Calculated properties

- Sn₃Te₂S₄, 2D slab: r²SCAN mean distance to the nearest neighbour 2.642 Å, height between the outermost atoms 3.658 Å, lattice constant a 6.614 Å, lattice constant b 11.45 Å, mean distance from Te to its 3 nearest neighbours 2.907 Å
- Y₄CSb₂ [#69]: r²SCAN lattice constant a 6.765 Å, lattice constant b 6.766 Å, lattice constant c 15.73 Å, density 5.638 g/cm³, mean distance to the nearest neighbour 2.634 Å, mean distance from Sb to its 9 nearest neighbours 3.311 Å
- Y₂Fe₃RuAs₂P₂ [#5]: MACE-MPA-0 (machine-learned potential) volume 15.2 Å³ per atom
- (101̄0)-oriented ZrCrGe surface [#189], 11.7 Å film: GGA-PBEsol net moment 0.63 μB per atom
- (1 0 0)-oriented Cd₅SeTe₄ surface [#44], 9.1 Å film: r²SCAN surface energy 0.27 J/m²
- VB (vanadium monoboride) [#11]: GGA-PBEsol volume 8.9 Å³ per atom [expt.: VB (Cmcm): volume = 9.43 Å³/atom (diffraction)]
- Cs2Li3At5 [C2/m], (010) surface, 9.6 Å film: HSE mean distance to the nearest neighbour 3.041 Å, distance between the film's outermost nuclei 8.722 Å, shortest distance between two atoms 2.727 Å
- Zr₃Nb₄N₇ [#8], neutral vacant N site (VN) (site 7 of 7), 42-atom cell, from the pure elements: r²SCAN+D3(BJ)-ATM defect formation energy 2.90 eV
- TaNb2VN4 [P-6m2], (11-20) surface, 5.8 Å film: EV93 spin polarisation near the Fermi level 10.09 %, largest spin moment on one atom 0.948 μB
- Sc3Pd2In3 [P-62m]: HISS density of states within about 0.4 eV of the Fermi level 0.443 states/eV per atom
- AgSnBi [F-43m]: LAK density of states within about 0.4 eV of the Fermi level 0.335 states/eV per atom
- CdHg2Zn2S5 [R3m], Bi substituting for Cd, 1 in 4: r²SCAN+SOC (remark: doubtful) substitution energy 2.57 eV
- Ti₂ZnSb₃ [#115], neutral Zn on the Sb site (ZnSb) (5-fold site), 24-atom cell, from the pure elements: r²SCAN defect formation energy 1.61 eV
- HfGe₂ (hafnium digermanide) [#63], (1 0 0) facet, 9.5 Å film: BEEF-vdW (remark: doubtful: the cell's symmetry or starting geometry may have kept it from a lower structure) work function 4.64 eV
- (1 0 1)-oriented Nb₅Cr₄Al surface [#123], 12.2 Å film: r²SCAN density of states within about 0.2 eV of the Fermi level 0.749 states/eV per atom, spin polarisation near the Fermi level -16.10 %, largest spin moment on one atom 3.604 μB
- Zr₄N [#64]: HSE (remark: doubtful: it includes the strain energy of another functional's geometry) energy of formation -0.83 eV per atom
- NbPt₉Zn₂ [#123], neutral vacant Pt site (VPt) (site 2 of 4), 24-atom cell, from the pure elements: PET-OMat-S (machine-learned potential) defect formation energy 1.10 eV
- Co₃Cu₂Al₈ [#65], Ir substitutional on Co (IrCo) (8-fold site), 1 in 6: GGA-PBEsol density of states within about 0.4 eV of the Fermi level 0.367 states/eV per atom
- 3R-tungsten disulfide, 2D slab, 3 layers: HSE06+D3(BJ) theoretical smallest direct gap 2.217 eV [expt.: bulk WS2 (3R, R3m): smallest direct gap = 2.06 eV (77 K, A exciton transition energy, exciton binding not added)]
- Ru₂RhAl₃ [#123], neutral vacant Ru site (VRu), 24-atom cell, from the pure elements: GGA-PBEsol defect formation energy 1.42 eV
- MgRh₆SiAs₃ [#187]: r²SCAN-L density of states within about 0.4 eV of the Fermi level 0.466 states/eV per atom
- Sr6AlInO2 [Fm-3m]: HSE (remark: doubtful: it includes the strain energy of another functional's geometry) energy of mixing from Sr3InO and Sr3AlO in the Pm-3m structure -0.144 meV/atom
- RuTlF₆ [#166]: GGA-PBEsol (remark: doubtful) hole mass (harmonic mean over directions) 2.572 m_e
- OsOF3 [Cmcm], sheet, 2 layers: DFT-LDA work function 7.91 eV